First-principles data

Sr3GaN3 (space group P63/m) by hybrid DFT (HSE06) → theoretical energy gap 1.45 eV
F1 O3 P1 Sn1 (space group Cc, No. 9) by DD-r2SCANH with spin-orbit coupling → theoretical energy gap 6.92 eV
O6 Sb1 Sc1 Sr2 (space group Fm-3m, No. 225), start: r²SCAN by GW (G0W0 from r2SCAN) → theoretical energy gap 6.59 eV
Cl6 In3 Sc1 (space group P2<sub>1</sub>/c, No. 14), without spin polarization by r2SCAN+rVV10 → theoretical energy gap 2.45 eV
Ca2 S5 Sn1 Sr2 (space group C2, No. 5) by DFT (r2SCAN) → theoretical energy gap 2.01 eV
Cl6 Rb1 Ta1 (space group F-43m, No. 216) by hybrid DFT (HSE06) → theoretical energy gap 3.85 eV
Ag1 Bi1 Na2 (space group P6<sub>3</sub>/mmc, No. 194) by hybrid DFT (HSE06) → theoretical energy gap 0.00 eV
La1 Lu1 O3 (space group Pnma, No. 62) by hybrid DFT (HSE06) → theoretical energy gap 6.36 eV; vs measured: optical gap 5.6 eV (at an unstated temperature, on a single crystal)